- monoclinic nickel tungstate: MS2 spin moment of Ni 1.61 μB [lab value: ordered moment 2.25 μB (single crystal, for Ni, single-crystal neutron diffraction)]
- Ni2Mo3O8 (nickel molybdenum oxide) (P6_3mc, No. 186): BEEF-vdW spin moment of Ni 1.52 μB [lab value: ordered moment 1.1 μB (hexagonal, polar honeycomb M2Mo3O8 type, single crystal, for Ni, 2 K, single-crystal neutron diffraction)]
- rutile nickel fluoride (P4_2/mnm, No. 136): BLYP spin moment of Ni 1.61 μB [lab value: ordered moment 2 μB (tetragonal, for Ni, 23 K)]
- nickel orthoborate (Ni3(BO3)2) (Pnnm, No. 58): HSE06 spin moment of Ni 1.73 μB
- LaNi12B6 (lanthanum nickel boride) (Cmc2_1, No. 36): HSE06+D3 spin moment of Ni 0.50 μB
- tetragonal trinickel phosphide: PBE+D3 spin moment of Ni 0.00 μB
- rock-salt nickel oxide: r2SCAN+U spin moment of Ni 1.66 μB [lab value: ordered moment 1.77 μB (for Ni)]
- Heusler Ni2MnIn: revTPSS spin moment of Ni 0.39 μB, spin moment of Mn 3.52 μB [lab value: ordered moment 0.34 μB (for Ni, 15 K, XMCD), ordered moment 3.7 μB (for Mn, 15 K, XMCD)]
- cubic nickel disulfide, r2SCAN-optimized structure: PBEsol with its own U and V spin moment of Ni 1.48 μB [lab value: ordered moment 1.17 μB (for Ni, 4.2 K, neutron powder diffraction)]
- nickel sulfate (NiSO4) (Cmcm, No. 63): r2SCAN+D4 spin moment of Ni 1.68 μB [lab value: ordered moment 2.1 μB (CrVO4 type, for Ni, neutron diffraction)]
- nickel orthosilicate spinel: r2SCAN+D3 spin moment of Ni 1.65 μB [lab value: Ni2SiO4 (Pnma): ordered moment 2.03 μB (for Ni, 2 K, neutron powder diffraction)]
- O'3-sodium nickel oxide (C2/m, No. 12): optB86b-vdW spin moment of Ni 0.70 μB [lab value: ordered moment 1 μB (monoclinic Jahn-Teller distorted layered structure, powder, for Ni, neutron diffraction)]
- dwornikite (NiSO4·H2O): HSE06+D3 (remark: D3 may have made this false) spin moment of Ni 1.74 μB
- 1T-nickel ditelluride: vdW-DF2 spin moment of Ni 0.00 μB
- Ba3NiTa2O9 (P-3m1): RPBE spin moment of Ni 1.62 μB
- intermetallic Ni2TiIn (Fm-3m, No. 225): AM05 spin moment of Ni 0.00 μB, spin moment of Ti 0.00 μB
- Ni3V2O8 (Cmce): r2SCAN+rVV10 spin moment of Ni 1.60 μB [lab value: ordered moment 2.4 μB (single crystal, for Ni, 0.1 K, single-crystal neutron diffraction)]
- Yb2Ni12P7 (ytterbium nickel phosphide) (P-6, No. 174): r2SCAN+D4 spin moment of Ni 0.00 μB
- Heusler Ni2HfAl: r2SCANh spin moment of Ni 0.00 μB
- Ba2NiWO6 (Fm-3m): RPBE spin moment of Ni 1.58 μB [lab value: ordered moment 2.3 μB (perovskite, for Ni, neutron diffraction)]
- cubic nickel diselenide: r2SCAN+D4 spin moment of Ni 1.20 μB
- nickel orthotellurate (Ni3TeO6) (R3, No. 146): revPBE spin moment of Ni 1.51 μB [lab value: ordered moment 1.93 μB (for Ni, 1.5 K, neutron powder diffraction)]
- orthorhombic La4310 (Cmce, No. 64): LDA spin moment of Ni 0.00 μB
- NiPS3 (C2/m): r2SCAN+D3 spin moment of Ni 1.38 μB [lab value: ordered moment 1.05 μB (monoclinic layered honeycomb, for Ni, quoted from earlier experiment)]